Calculated properties

cubic La4Ni3PtBi4 (P-43m, No. 215) by PBEsol -> volume 25.0 Å³/atom
cubic AlVO4 (F-43m, No. 216), +2% biaxial strain in the (001) plane by MS2 -> volume 21.4 Å³/atom
2H-CrS2 (P63/mmc) by r²SCAN+D3(BJ) -> volume 16.3 Å³/atom
NaRhF6 (R-3) by PBEsol -> volume 15.3 Å³/atom
tetragonal TiTaN (P4/nmm, No. 129) by r²SCAN -> volume 12.7 Å³/atom
cubic Ra2LuBiO6 (Fm-3m, No. 225) by LDA -> volume 15.5 Å³/atom
In3Y2SbTe6 (Cm) by r²SCAN -> volume 35.0 Å³/atom
trigonal HgZn5S3Te3 (P3m1, No. 156) by PBEsol -> volume 24.4 Å³/atom
Sc2InN3 (P2/m) by LDA -> volume 11.3 Å³/atom
tetragonal Ga2AlBN4 (P-42m, No. 111) by MS2 -> volume 9.8 Å³/atom
B11 TiAu (P4/nmm, No. 129) by MACE-MPA-0 (machine-learned potential) -> volume 16.8 Å³/atom; vs observed: TiAu (Pm-3m): volume 17.23 Å³/atom (diffraction)
tetragonal SrPdAs (I4_1md, No. 109) by mBEEF -> volume 23.4 Å³/atom